First-principles data

Compound & Space group & Case & Functional & Remark & Mean atomic volume [Å³ per atom] & experimental value \\
\hline
SiC₂N₄ & Pn-3m, cubic & (111) plane strained biaxially by +2.4% & r2SCAN+rVV10 & - & 19 & - \\
Nb₅Ir₄Pd & P4/mmm, tetragonal & uniaxial strain ε = -2% along [001] & DFT (r2SCAN) & - & 16 & - \\
Sr₂IrO₄ & P4/mmm, tetragonal & (100) plane strained biaxially by -1% & MACE-MPA-0 (machine-learned potential) & - & 16 & unstrained Sr2IrO4 (I41/acd): volume = 13.89 Å³/atom (diffraction) \\
Zn5SeTe4 & Cm & - & DFT (LDA) & - & 27 & - \\
Al₆PSb₅ & Pmmm, orthorhombic & under 6 GPa & PET-OMat-S (machine-learned potential) & - & 20 & - \\
WPd₇ & I4/mmm, tetragonal & under 4.5 GPa & GFN1-xTB (tight binding) & - & 15 & - \\
ordered Hf₁.₅Zr₁.₅N & R32, rhombohedral & under 9 GPa & DFT (r2SCAN) & - & 17 & - \\
Bi₂TeO₆ & Cmce, orthorhombic & - & DFT (PBEsol) & - & 13 & - \\
ordered Ag₃OCl₀.₅Br₀.₅ & Cmmm, orthorhombic & - & WC & - & 18 & - \\
YBr3 & P63/m & - & MACE-MPA-0 (machine-learned potential) & doubtful: it relaxed to a cell whose proportions differ from the given one's by over 8% & 34 & - \\
PtAgF₆ & R-3, rhombohedral & uniaxial strain ε = +2% along [1-100] & DFT (PBEsol) & - & 14 & - \\
fluorite-type SnO₂ & - & - & vdW-DF2 & - & 12 & SnO2 (P42/mnm): volume = 11.91 Å³/atom (diffraction) \\
Ba4Mg3Li & P4/mmm & - & rMS-RPBEl & - & 44 & - \\
CoNi₅ & P4/mmm, tetragonal & (001) plane strained biaxially by +1.5% & DFT (r2SCAN) & - & 11 & - \\
Cr₃Nb₇ & C2/m, monoclinic & - & SevenNet-l3i5 (machine-learned potential) & doubtful: it relaxed to a cell whose proportions differ from the given one's by over 8% & 17 & - \\
Nb₂MoGa₂ & P4/mbm, tetragonal & - & PET-OMAD-S (machine-learned potential) & - & 16 & - \\
Ta₂NbRu₃ & P4/mmm, tetragonal & under 20 GPa & DFT (r2SCAN) & - & 15 & - \\
Ti₇Ni₆ & R-3m, rhombohedral & (0001) plane strained biaxially by +0.75% & DFT (PBEsol) & - & 13 & - \\
Mo10B4AsP & I422 & -1% uniaxial strain along [100] & DFT (PBEsol) & - & 12 & - \\
C26H18Se2 & P-1 & at 1 GPa & rVV10 & - & 10 & C26H18Se2 (P-1) at ambient pressure: volume = 11.06 Å³/atom (292 K, diffraction) \\
CsBH2F2 & P-4m2 & Pmm2 order with 67% unlike pairs & DFT (r2SCAN) & - & 17 & - \\
MgGeO3 & R32 & - & SevenNet-l3i5 (machine-learned potential) & - & 10 & MgGeO3 (C2/c): volume = 10.88 Å³/atom (293 K, diffraction) \\
C₈H₆S₂ & P2₁/c, monoclinic & uniaxial strain ε = +0.75% along [001] & HSE06+D3 & - & 12 & unstrained C8H6S2 (P21/c): volume = 11.85 Å³/atom (173 K, diffraction) \\
Nb₂NiBi & P2₁/m, monoclinic & (010) plane strained biaxially by -0.5% & DFT (PBEsol) & - & 18 & - \\